Calculated properties

As measured, In0.75Al0.25P (alloy, P63mc) has a band gap of 2.05 eV (nanostructure, 300 K, cathodoluminescence). ordered In0.75Al0.25P in I-42m, tetragonal (in the In3AlAs4 lattice) was studied in HSE, where its calculated VBM–CBM gap equals 1.30 eV.

Within HSE, Al4CO4 in Cmc2_1, orthorhombic (uniaxial strain ε = -1% along [010]) is found to have a calculated VBM–CBM gap of 5.19 eV.

TaIr in Cmcm was studied in optB88-vdW, where its calculated VBM–CBM gap equals 0.00 eV.

PdGaSn in F-43m, cubic (in the PdAlSn lattice) was studied in HSE, where its calculated VBM–CBM gap equals 0.00 eV.

ScInF6 in Fm-3m, cubic was studied in HSE, where its calculated VBM–CBM gap equals 8.30 eV.

Within r²SCAN, CdSnGeZnO4 in Pm, monoclinic (+4.5% [010]/[001] shear strain) is found to have a calculated VBM–CBM gap of 1.07 eV.

SrHg3Ga in I4mm, tetragonal (uniaxial strain ε = +0.75% along [100]) was studied in HSEsol, where its calculated VBM–CBM gap equals 0.00 eV.

Within mBEEF, Zr2TiMoN4 in I4/mmm, tetragonal is found to have a calculated VBM–CBM gap of 0.00 eV.

Within HSE, AgMnInS3 in P1, triclinic ((001) in-plane biaxial strain of -1%) is found to have a calculated VBM–CBM gap of 1.75 eV.

Within GGA-PBEsol, KAgF6 in R-3m (at 3 GPa) (remark: doubtful: two programs disagree under PBEsol) is found to have a calculated VBM–CBM gap of 1.25 eV.

ScGaAlN3 in I4mm, tetragonal was studied in DD-RSH-CAM, where its calculated VBM–CBM gap equals 2.20 eV.

Within TASK, CsSnF2Br in Cm (+0.75% uniaxial strain along [010]) is found to have a calculated VBM–CBM gap of 4.21 eV.

Within HSE, CaAg in Cmcm, orthorhombic is found to have a calculated VBM–CBM gap of 0.00 eV.

vacancy-ordered double perovskite Cs2HfBr6 was studied in evGW0@r2SCAN, where its calculated VBM–CBM gap equals 6.10 eV.

Cs2AsF5 in I4mm, tetragonal was studied in r²SCAN, where its calculated VBM–CBM gap equals 5.26 eV.

Ti2NbV2Fe in C2/m was studied in r²SCAN, where its calculated VBM–CBM gap equals 0.00 eV.

Within HSE, BaInGa2Ge in Imm2 is found to have a calculated VBM–CBM gap of 0.00 eV.

IrCuAl2 in Cmme, orthorhombic was studied in HSE, where its calculated VBM–CBM gap equals 0.00 eV.

Cu2CdSnSeTe3 in Cm, monoclinic (uniaxial strain ε = -3% along [010]) was studied in HISS (remark: doubtful), where its calculated VBM–CBM gap equals 1.07 eV.

InNbO4 in Cmcm, orthorhombic was studied in HSE, where its calculated VBM–CBM gap equals 4.91 eV.

Within DD-r2SCANH+SOC, BaAg2HfS4 in I222, orthorhombic is found to have a calculated VBM–CBM gap of 2.03 eV.

Within r2SCAN+SOC, AgSc3As2Se2 in P-4m2 is found to have a calculated VBM–CBM gap of 1.32 eV.

Within r2SCAN+SOC, MgAg2SiSe4 in I-42m, tetragonal (uniaxial strain ε = +1.5% along [001]) is found to have a calculated VBM–CBM gap of 1.21 eV.

Within PBEsol+D3(BJ), antifluorite Li2Te in Fm-3m, cubic (under biaxial strain of -1.5% in the (001) plane, other dimensions fixed) is found to have a calculated VBM–CBM gap of 2.17 eV.

Within HSE06+D3(BJ), LaYO2BrI in Imm2 is found to have a calculated VBM–CBM gap of 4.70 eV.

AsSeCl in P2_1/m, monoclinic was studied in HSE06+D3(BJ), where its calculated VBM–CBM gap equals 1.41 eV.

In experiments on unstrained AlN (hexagonal, P63mc), the band gap is 6.28 eV (0 K). Within HSE, AlN in R3m, rhombohedral (uniaxial strain ε = -1.6% along [0001]) is found to have a calculated VBM–CBM gap of 5.07 eV.

Within HSE, In2AlGaS4 in Cm, monoclinic is found to have a calculated VBM–CBM gap of 1.55 eV.

Within HSE, ordered Mo0.25W0.75Se2 in P-6m2, hexagonal is found to have a calculated VBM–CBM gap of 1.81 eV.

Within rev-vdW-DF2, Ti4GeC2P in P-6m2 is found to have a calculated VBM–CBM gap of 0.00 eV.

AlBN2 in R3m, rhombohedral (uniaxial strain ∥ [0001]: +1.6%, transverse dimensions constant) was studied in rMGGAC, where its calculated VBM–CBM gap equals 3.95 eV.

3R-Lu2CCl2 (at a pressure of 1.5 GPa) was studied in N12-SX, where its calculated VBM–CBM gap equals 1.37 eV.